Mg2AgAu (P4/mmm)
functional: DFT (r2SCAN)
cell volume per atom: 17.7 Å³ per atom

YCrOSe2 (C2/m)
functional: DFT (r2SCAN)
cell volume per atom: 17.6 Å³ per atom

In1 Rh5 S8 (No. 216)
functional: DFT (r2SCAN)
cell volume per atom: 18.1 Å³ per atom

Mn31 Si12 (No. 150)
functional: DFT (r2SCAN)
cell volume per atom: 13.1 Å³ per atom

Cd1 Cr1 O4 (No. 12)
functional: DFT (r2SCAN)
cell volume per atom: 14.6 Å³ per atom
expt.: volume 14.51 Å³/atom (diffraction)

Cu1 Ga2 Y1 (No. 63)
functional: DFT (r2SCAN)
cell volume per atom: 17.6 Å³ per atom

Ge4 Sc5 (No. 62)
functional: DFT (r2SCAN)
cell volume per atom: 19.8 Å³ per atom

La2 Si2 Sn1 (No. 65)
functional: DFT (r2SCAN)
cell volume per atom: 25.5 Å³ per atom

Sr3LaAg4 (P4/mmm)
functional: DFT (r2SCAN)
cell volume per atom: 29.2 Å³ per atom

Cr4 Mn1 Nb5 (No. 123)
functional: DFT (r2SCAN)
cell volume per atom: 14.8 Å³ per atom

BaLaF6 (P-1)
functional: DFT (r2SCAN)
cell volume per atom: 15.9 Å³ per atom

RbLiSeO4 (P63)
functional: DFT (r2SCAN)
cell volume per atom: 16.5 Å³ per atom

Au1 Ge1 Sc1 (No. 62)
functional: DFT (r2SCAN)
cell volume per atom: 18.2 Å³ per atom
expt.: Au1 Ge1 Sc1 (P63mc): volume 18.34 Å³/atom (diffraction)

Ag2 Ba1 Ca1 Sb2 (No. 164)
functional: r2SCAN+rVV10
cell volume per atom: 27.9 Å³ per atom

TiRhSn (P63/mmc)
functional: DFT (r2SCAN)
cell volume per atom: 16.8 Å³ per atom

Fr1 Sc5 Se8 (No. 12)
functional: r2SCAN+rVV10
cell volume per atom: 25.9 Å³ per atom

Ca8 Pd2 Pt1 (No. 8)
functional: DFT (r2SCAN)
cell volume per atom: 30.8 Å³ per atom

Al1 As1 Ni1 (No. 216)
functional: DFT (r2SCAN)
cell volume per atom: 14.8 Å³ per atom

Ag1 Ca3 Ge3 (No. 12)
functional: DFT (r2SCAN)
cell volume per atom: 23.4 Å³ per atom

Ga3 In1 Sr1 (No. 63)
functional: DFT (r2SCAN)
cell volume per atom: 23.7 Å³ per atom

HoGa3 (P63/mmc)
functional: DFT (r2SCAN)
cell volume per atom: 18.7 Å³ per atom
expt.: volume 18.78 Å³/atom (diffraction)

As1 Cu1 Sr1 (No. 109)
functional: DFT (r2SCAN)
cell volume per atom: 22.3 Å³ per atom

K2 Mn1 O12 U3 (No. 166)
functional: r2SCAN+U
cell volume per atom: 17.1 Å³ per atom

Br8 Ga2 In1 Na1 (No. 147)
functional: r2SCAN+rVV10
cell volume per atom: 31.2 Å³ per atom